Compound	Symmetry	System	Theory	Volume [Å³ per atom]	lab value
Ti2GeSi3	C2	-	MACE-MPA-0 (machine-learned potential)	15	-
BaSnO3	Cmcm	-	r2SCAN	15	BaSnO3 (Pm-3m): volume = 13.87 Å³/atom (diffraction)
AgTi	P-6m2	3/3 SL	PET-OMat-S (machine-learned potential)	18	AgTi (P4/mmm): volume = 17.17 Å³/atom (diffraction)
zirconium(IV) molybdate	C2/c	uniaxial [001] strain of -0.75%	r2SCAN+rVV10	13	unstrained ZrMo2O8 (C2/c): volume = 13.00 Å³/atom (diffraction)
MoW2Co	Ama2	-	r2SCAN+rVV10	15	-
Al4Co3Rh	P4/mmm	-	PBEsol	12	-
Al3AgAs2Te2	P-4m2	-1.6% (100) biaxial strain	r2SCAN	26	-
Rh2MgSrGe2	P-3m1	-	BEEF-vdW	20	-
Cd2AgCuBa2S5	Cm	+2.25% (001) biaxial strain	r2SCANh+SOC	24	-
PdCoGe4	R-3m	-	PBEsol	16	-
Ga3AlYSr	R3m	-	vdW-DF2	23	-
PdAg3	P63/mmc	-	r2SCAN	17	-
Zn2ZrY	P4/mmm	-	N12	20	-
In2O3	Pbcn	-1.5% uniaxial strain along [010]	r2SCAN	12	unstrained In2O3 (R-3c): volume = 12.61 Å³/atom (diffraction)
Bi2BaO4	C2/m	-1.2% (100) biaxial strain	PET-OMAD-S+D3(BJ) (machine-learned potential)	17	-
SnZn2Cs4Si	Amm2	-	OFR2	39	-
K3Rb2CsTeS2Se3	P1	-	vdW-DF3-opt1	36	-
Zr6GaSi	Pm-3	-	LDA	19	-
In3PAs2	I4/mmm	-	MACE-MPA-0 (machine-learned potential)	23	-
NbCuO3	C2/m	-	PET-OMAD-S+D3(BJ) (machine-learned potential)	13	volume = 13.54 Å³/atom (diffraction)
SnSrP	P4/nmm	-	TM	28	-
AuPd2RhMg4	R-3m	uniaxial [0001] strain of +2%	r2SCAN	16	-
Al5In2P3As4	R3m	-	GFN1-xTB (tight binding)	23	-
Ga3In2Sb5	R3m	-	PET-OMAD-S (machine-learned potential)	31	-